LaPd4Zn (F-43m); r2SCAN meta-GGA; calculated energy gap: 0.00 eV
C10H6As4Se4 (Fmmm); HISS; calculated energy gap: 0.84 eV
BeZnTe2 (Cm); HSE06 hybrid DFT; calculated energy gap: 2.53 eV
CrWB4 (P6/mmm); PBEsol+DMFT; calculated energy gap: 0.00 eV
TaRu2P2 (P-3m1); GGA-PBEsol; calculated energy gap: 0.00 eV
CoRh6Pt (P4/mmm); HISS; calculated energy gap: 0.00 eV
CrGaBr2F (P4/mmm), spins antiparallel between neighbouring (100) planes; GGA-PBEsol; calculated energy gap: 0.00 eV
Pd9AgBi2 (P4/mmm), at 2 GPa; HSE06 hybrid DFT; calculated energy gap: 0.00 eV
Ta2O5 (C2/m), at 12 GPa; GGA-PBEsol; calculated energy gap: 2.11 eV; vs observed: Ta2O5 (phase not stated) at ambient pressure: band gap 4.2 eV (300 K)
VMoTaO6 (P42nm); PBEsol+DMFT (remark: not the ground state); calculated energy gap: 0.00 eV
C18H12Cl4 (P-1); rVV10 (remark: doubtful: the cell isn't fully relaxed); calculated energy gap: 1.28 eV
AgHgPS4 (I-4), on the lattice of NaHgPS4; GGA-PBEsol; calculated energy gap: 0.89 eV; vs observed: unstrained AgHgPS4 (Pc): band gap 2.63 eV (optical band gap)
Mg2CdHgSeTe3 (Pm); r2SCANh; calculated energy gap: 1.92 eV
Ti5Zn3 (Cmmm); HSE06 hybrid DFT; calculated energy gap: 0.00 eV
scheelite-type BaWO4 (I41/a); HSE06 hybrid DFT; calculated energy gap: 6.35 eV
Mg2Sc2Pd3Pt9 (I4/mmm); BEEF-vdW; calculated energy gap: 0.00 eV
CsCd4Bi3 (P4/mmm); PBEsol+D3(BJ) (remark: doubtful: it relaxed to a cell whose proportions differ from the given one's by over 8%); calculated energy gap: 0.00 eV
BWO (C2/m), biaxial ε_∥ = -1%, (100) plane; r2SCAN meta-GGA; calculated energy gap: 2.30 eV
TaMoS4 (P-6m2); r2SCAN+D3(BJ); calculated energy gap: 0.00 eV
KLiNb2O6 (R3); HSE06 hybrid DFT; calculated energy gap: 5.59 eV
Mg4ZnCdS6 (C2); DD-PBE0; calculated energy gap: 2.36 eV
Ta4Mo3Ir (Pmmm), +2.4% biaxial strain in the (001) plane; DFT-LDA; calculated energy gap: 0.00 eV
Cu4In3Bi (Pmm2); optB86b-vdW; calculated energy gap: 0.00 eV
Al4Se4TeS (Pmm2), +1.5% biaxial strain in the (100) plane; GW (G0W0@r2SCAN); calculated energy gap: 3.90 eV